With rev-vdW-DF2, we obtain for CrPS3 (C2/m) a ⟨dNN⟩ (S site, 3-fold coordination) of 2.313 angstrom. Calculations on Ta2Mo4C3 (Cm) with PET-OMat-S (machine-learned potential) yield a wavenumber of the lowest-lying optical phonon at the Brillouin zone centre (negative if imaginary) of 124.4 1/cm. With BEEF-vdW, we obtain for Hg7Se6Te (R3m, No. 160) a formation energy of -0.07 eV atom⁻¹. Calculations on Tl4Sb3PS4 (Cm, No. 8) with r²SCAN (remark: doubtful: it includes the strain energy of another functional's geometry) yield a formation energy of -0.20 eV atom⁻¹. Calculations on CaAg2 (P6/mmm) with HSE03 yield an average volume per atom of 24.5 Å³ per atom. Experiment gives CaAg2 (Imma) a volume of 23.05 Å³/atom (diffraction). Calculations on Ta7Cr (R-3m, No. 166) with SevenNet-l3i5 (machine-learned potential) yield a wavenumber of the lowest-lying optical phonon at the Brillouin zone centre (negative if imaginary) of 61.92 1/cm. With LDA, we obtain for InScN2 (P-3m1) a wavenumber of the lowest-lying optical phonon at the Brillouin zone centre (negative if imaginary) of 114.7 1/cm. Calculations on BeIn2SiN4 (I-42m, No. 121) with GGA-PBEsol yield a total (electronic + ionic) dielectric constant of 12.5.